Computed values

Compound; Space group; System; Method; Remark; Mean atomic volume [Å³ per atom]; experimental value
hexagonal MoS4Zr; P-6m2, #187; -2.4% equibiaxial strain in (0001); GFN1-xTB (tight binding); doubtful: it relaxed to a cell whose proportions differ from the given one's by over 8%; 18.7; -
Pd5Al3; Pbam; -1.5% biaxial strain in the (010) plane; PET-OMat-S (machine-learned potential); -; 14.4; -
monoclinic AlB3N2P2; Cm, #8; -; PBE+D3(BJ); -; 11.9; -
orthorhombic ordered W0.6Mo0.4Si2; Fmmm, #69; +3% uniaxial strain parallel to [100]; DFT-PBEsol; -; 13.6; -
monoclinic Ge11Sn; Cm, #8; -; GFN1-xTB (tight binding); -; 24.9; -
cubic Ta; Im-3m, #229; -; WC; -; 17.8; volume 18.06 Å³/atom (diffraction)
ScSbSe2Te; R3m; -; PBE+D3(BJ); -; 26.2; -
villiaumite (FNa); -; -; DFT (LDA); -; 11.5; volume 12.49 Å³/atom (341 K, diffraction)
rhombohedral F6LiP; R-3, #148; -; PBE+D4; -; 11.0; -
anatase O2Ti; I4_1/amd, #141; +1.2% equibiaxial strain in (001); GFN1-xTB (tight binding); -; 10.2; unstrained O2Ti (I41/amd): volume 12.01 Å³/atom (diffraction)
monoclinic Al4In4NP7; Cm, #8; -; GFN1-xTB (tight binding); -; 22.6; -
Cd5HgTe6; C2/m; -; DFT-PBE; -; 30.2; -
alpha-cristobalite O2Si; -; -0.5% uniaxial strain parallel to [001]; non-SCC DFTB (tight binding); -; 13.4; unstrained O2Si (P41212): volume 14.11 Å³/atom (10 K, diffraction)
tetragonal La2O6W; I-42m, #121; -; PET-OMAD-S (machine-learned potential); -; 17.0; La2O6W (Pmn21): volume 15.04 Å³/atom (298 K, diffraction)
trigonal Cu3MgS2Se2; P3m1, #156; -; PET-OMAD-S (machine-learned potential); -; 19.6; -
orthorhombic O2V; Pmc2_1, #26; +4.5% equibiaxial strain in (001); revTPSS; not the ground state; 11.1; unstrained O2V (P21/c): volume 9.84 Å³/atom (diffraction)
CuAu-I ordered Ga0.5In0.5As; -; +1% equibiaxial strain in (001); DFT (LDA); -; 25.1; -
In2NAs; Cm; -; PET-MAD-S 1.6 (machine-learned potential); -; 21.3; -
tetragonal CsO6Ti2Y; P4/mmm, #123; -; DFT-PBE; -; 12.5; -
hexagonal ordered Hg0.5Zn0.5S; P6_3mc, #186; at p = 3 GPa; DFT-r2SCAN; -; 21.7; -
orthorhombic C2Ge2Si3Sn; Amm2, #38; -; MACE-MPA-0 (machine-learned potential); doubtful: it relaxed to a cell whose proportions differ from the given one's by over 8%; 16.7; -
cubic perovskite O3SnSr; -; at p = 10 GPa; DFT-PBEsol; -; 12.7; O3SnSr (Pnma) at ambient pressure: volume 13.07 Å³/atom (diffraction)
Ni; Im-3m; -; DFT-r2SCAN; -; 10.6; Ni (Fm-3m): volume 10.94 Å³/atom (293 K, diffraction)
trigonal AlAsIn3P3; P3m1, #156; +0.75% uniaxial strain parallel to [0001]; GFN1-xTB (tight binding); -; 25.4; -
rhombohedral TaTe2; R-3m, #166; +1.5% uniaxial strain parallel to [11-20]; PBE+D3(BJ); -; 26.1; unstrained TaTe2 (C2/m): volume 26.32 Å³/atom (diffraction)
triclinic ordered Se1.5S5.5As; P-1, #2; -; PET-OMat-S+D3(BJ) (machine-learned potential); -; 22.4; -
Hf2SnO6; P-3m1; -; MACE-MPA-0 (machine-learned potential); -; 11.0; -
trigonal ordered Ga0.75Al0.25Sb; P3m1, #156; -; RPBE; -; 31.5; -
GeSi3O8; C2; -0.8% uniaxial strain along [010]; MACE-MPA-0 (machine-learned potential); -; 15.6; -
hexagonal ordered ZnS0.5Se0.5; P6_3mc, #186; -; Stillinger-Weber (force field); -; 21.4; -
orthorhombic Ge2Hf5Si6W3; Pmm2, #25; -1.2% uniaxial strain parallel to [010]; PET-OMAD-S (machine-learned potential); -; 16.5; -
15R-SZn; R3m, #160; -; SevenNet-l3i5 (machine-learned potential); -; 20.3; volume 19.85 Å³/atom (15-layer polytype, diffraction)